When Cs2LiYCl6 (Fm-3m) is measured, the band gap is 7.5 eV (estimate from optical spectroscopy). According to HSE06@PBE, elpasolite CLYC [Fm3̄m] has a computed bandgap energy of 6.56 eV.